Calculated properties

Formula  Symmetry  System  Functional  Remark  Cell volume per atom [A^3/atom]  lab value
Rb2PbO3  Cmcm  +1.6% uniaxial strain along [100]  GGA-PBEsol  -  20.4  unstrained Rb2PbO3 (Cmc21): volume = 20.34 Å³/atom (diffraction)
Te11Se  C2  +2% biaxial strain in the (001) plane  GGA-PBEsol  -  31.9  -
thallium bismuth disulfide  R-3m  -3.6% uniaxial strain along [11-20]  DFT-LDA  -  25.1  unstrained TlBiS2 (R-3m): volume = 26.59 Å³/atom (295 K, diffraction)
Sr2BiTaO6  R-3  -  GGA-PBEsol  -  14.7  -
Ca2TiSnO6  P4/mmm  -  rigid-ion Morse (force field)  -  12.2  -
cubic strontium hafnium oxide  -  at 4.5 GPa  GGA-PBEsol  -  13.5  -
Ti3CN  R-3  -  GGA-PBEsol  -  11.3  -
GeScInSe4  I-4m2  -3% uniaxial strain along [001]  MACE-MPA-0 (machine-learned potential)  -  24.2  -
elemental tin  Imma  -3% biaxial strain in the (001) plane  PET-OMAD-S (machine-learned potential)  doubtful  25.7  unstrained Sn (I41/amd): volume = 27.05 Å³/atom (diffraction)
PbMnAs2  R3m  at 4 GPa  PET-OMat-S (machine-learned potential)  -  23.0  -
anatase-type zirconium(IV) oxide  I41/amd  -3% biaxial strain in the (110) plane  rigid-ion Morse (force field)  -  13.8  unstrained ZrO2 (P21/c): volume = 11.74 Å³/atom (diffraction)
calcium carbonate  Ama2  +2% biaxial strain in the (001) plane  PET-OMat-S (machine-learned potential)  -  13.1  unstrained CaCO3 (Ama2): volume = 12.22 Å³/atom (diffraction)
Si7C6Ge  Imm2  -  PET-OMat-S (machine-learned potential)  -  11.6  -
jacobsite (manganous ferrite)  -  -  MACE-MPA-0 (machine-learned potential)  -  11.8  volume = 10.96 Å³/atom (diffraction)
CrPdCuAs  I41/amd  -  GGA-PBE  -  14.6  -
rock-salt SrTe  Fm-3m  +1.2% uniaxial strain along [001]  rSCAN  -  38.0  -
YSc3Al2N6  C2  +2% biaxial strain in the (001) plane  GGA-PBE  -  11.5  -
Zr10SiAsSb6  P-31m  -  DFT-LDA  -  20.1  -
SmNi6Sn6  P6/mmm  -  GGA-PBE  -  17.2  -
cubic strontium tin oxide  -  at 4 GPa  rigid-ion Morse (force field)  -  13.1  SrSnO3 (Pnma) at ambient pressure: volume = 13.13 Å³/atom (diffraction)
Ni4SiGe3  Pm  at 6 GPa  SevenNet-l3i5 (machine-learned potential)  -  12.7  -
Zn2TeSe  P-4m2  +0.5% biaxial strain in the (100) plane  GGA-PBE  -  26.6  -
Ti4SiPd  P-6m2  -  PET-OMat-S (machine-learned potential)  -  15.9  -
La2GaAlO6  C2/m  -0.5% biaxial strain in the (001) plane  SevenNet-0 (machine-learned potential)  -  11.6  -
CuAlCl4  Cmmm  at 6 GPa  RPBE  -  19.7  CuAlCl4 (Pna21) at ambient pressure: volume = 25.06 Å³/atom (293 K, diffraction)
MgZn4O5  I-4m2  -  SevenNet-0 (machine-learned potential)  -  12.4  -
α-SnO  P4/nmm  +0.8% biaxial strain in the (001) plane  PBE+D3(BJ)  -  17.7  unstrained SnO (P4/nmm): volume = 17.46 Å³/atom (diffraction)
Pb2HfNbO6  P4/mmm  at 9 GPa  GGA-PBEsol  -  13.0  -
In2BiSbS4  C2/m  -  PET-OMat-S (machine-learned potential)  -  26.2  -
tetragonal germanium disulphide  I-42d  -1% biaxial strain in the (110) plane  DFT-LDA  -  21.5  unstrained GeS2 (I-42d): volume = 22.88 Å³/atom (diffraction)
Cd3Mn2Te5  R-3m  no spin  RPBE  -  25.2  -
Mg4SSe3  Pm  -3.6% uniaxial strain along [001]  SevenNet-0 (machine-learned potential)  -  25.7  -